Computed values

MoZnO4 in C2/c by HSE06 hybrid DFT => computed energy band gap 4.08 eV [lab value: MoZnO4 (P2/c): band gap 3.17 eV (powder, diffuse reflectance)]